Computed values

When Ru2NbTi (space group P4/mmm) (-2.25% strain along [110], no Poisson relaxation) is calculated with DFT-PBEsol, the minimum optical phonon frequency ω_min at the Γ point (imaginary modes negative) is 144.7 1/cm.
We ran PET-OMat-S (machine-learned potential) on VTa2Ti3N6 (space group Amm2) and found that its minimum optical phonon frequency ω_min at the Γ point (imaginary modes negative) is 121.1 1/cm.
We ran MACE-MPA-0 (machine-learned potential) on Ti4LiNaO8 (space group F-43m) and found that its minimum optical phonon frequency ω_min at the Γ point (imaginary modes negative) is 112.7 1/cm.
We ran DFT-PBE on SnSiC2 (space group R3m) and found that its minimum optical phonon frequency ω_min at the Γ point (imaginary modes negative) is 117.7 1/cm.
When Ge7Si (space group P3m1) (+1% biaxial strain in the (0001) plane) is calculated with GFN1-xTB (tight binding), the minimum optical phonon frequency ω_min at the Γ point (imaginary modes negative) is 42.82 1/cm.
When Al2GaN3 (space group P6_3mc) is calculated with DFT (r2SCAN), the minimum optical phonon frequency ω_min at the Γ point (imaginary modes negative) is 92.62 1/cm, the mean high-frequency relative permittivity is 4.565, the n_∞ (orientational average) is 2.136 and the refractive index difference n_e − n_o is 0.037. In experiments on Al2GaN3 (alloy, P63mc), the refractive index is 2.174 (film, in the basal plane, prism coupling at 632.8 nm).
We ran DFT-PBEsol on a sheet of BiSbTe3 and found that its minimum optical phonon frequency ω_min at the Γ point (imaginary modes negative) is 42.81 1/cm.
When Ga2TeSe (space group P-6m2) (+2.4% (0001) biaxial strain) is calculated with PET-OMat-S+D3(BJ) (machine-learned potential), the minimum optical phonon frequency ω_min at the Γ point (imaginary modes negative) is 19.82 1/cm.